First-principles data

Formula & Symmetry & System & Functional & Remark & Result & experiment \\
\hline
RuNiAl$_{2}$ & No. 123 & (001) biaxial strain, ε = -0.8% & PBE & without LO-TO splitting & highest optical phonon frequency at Γ 369 1/cm & - \\
InGa$_{2}$P$_{3}$ & No. 8 & +0.75% uniaxial strain parallel to [100] & PBEsol & - & hole effective mass (harmonic mean over directions) 0.230 mₑ; strain energy 0.390 meV atom⁻¹; uniaxial normal stress (compression negative) 0.843 GPa & - \\
MoO$_{2}$Br$_{2}$ & No. 9 & under +3% shear between [001] and [010] & r2SCAN & - & hole effective mass (harmonic mean over directions) 1.406 mₑ & - \\
Ba$_{3}$RhFeO$_{6}$ & No. 167 & - & PBE+U & - & max. atomic spin moment m$_{s}$ 4.210 Bohr magnetons & - \\
cubic Laves phase LaAl2 & Fd-3m & - & r2SCAN & - & average volume per atom 22.4 Å^3/atom & - \\
MoSeTe & No. 164 & - & r2SCAN+D3(BJ) & - & formation energy from the elements -0.50 eV atom⁻¹ & - \\
delta-HfN & - & - & r2SCAN & - & mean density of states in a window of roughly ±0.2 eV centred on E$_{F}$ 0.296 states/eV per atom; mean Fermi speed 11.13 10⁵ m/s; isotropic shear modulus μ (Hill approximation) 169.0 GPa; aggregate Young's modulus Y (VRH) 425.1 GPa; c$_{11}$ 633.0 GPa; c$_{12}$ 121.7 GPa & shear modulus = 202 GPa (cubic), Young's modulus = 464 GPa (NaCl type), C11 = 679 GPa (295 K, neutron scattering), C12 = 119 GPa (295 K, neutron scattering) \\
B3P2As & I-4m2 & +0.5% uniaxial strain along [100] & GFN1-xTB (tight binding) & - & lowest zone-center optical phonon frequency (negative if imaginary) 191.0 1/cm & - \\
Zr$_{6}$NiZn & No. 200 & - & PET-OMat-S (machine-learned potential) & - & average volume per atom 20.3 Å^3/atom & - \\
SbAlP$_{2}$ & No. 160 & - & PBE & - & density ρ 3.264 g/cc; mean nearest-neighbor separation 2.440 Å; lattice constant a 3.879 Å; lattice parameter c 24.68 Å; Sb-site bond length averaged over the 4 nearest neighbours 2.912 Å & - \\
Mg$_{3}$Zn$_{3}$W$_{2}$N$_{8}$ & No. 6 & - & PBEsol & - & static dielectric constant κ 11.1 & - \\
K$_{2}$OsCl$_{4}$Br$_{2}$ & No. 44 & at 2 GPa & PBEsol & - & mean density of states in a window of roughly ±0.2 eV centred on E$_{F}$ 0.487 states/eV per atom; spin polarization ratio near the Fermi energy -91.09 %; max. atomic spin moment m$_{s}$ 1.384 Bohr magnetons & - \\
CuMo$_{3}$ & No. 166 & - & SevenNet-0 (machine-learned potential) & - & c$_{11}$ 289.3 GPa; c$_{12}$ 278.1 GPa; c$_{13}$ 173.2 GPa; c$_{33}$ 331.7 GPa; c$_{44}$ 27.02 GPa & - \\
LiAg$_{4}$Sb$_{2}$ & No. 166 & - & PBE & - & density ρ 7.769 g/cc; mean nearest-neighbor separation 2.886 Å; lattice constant a 4.755 Å; lattice parameter c 22.34 Å; Li-site bond length averaged over the 14 nearest neighbours 3.277 Å & - \\
AuCu3-type MgPd$_{3}$ & - & - & PBE & - & density ρ 9.130 g/cc; mean nearest-neighbor separation 2.806 Å; lattice constant a 3.968 Å; Mg-site bond length averaged over the 12 nearest neighbours 2.806 Å & - \\
ScNaF$_{4}$ & No. 166 & +0.8% uniaxial strain parallel to [0001] & GLLB-SC & doubtful & average electron effective mass 7.50 mₑ & - \\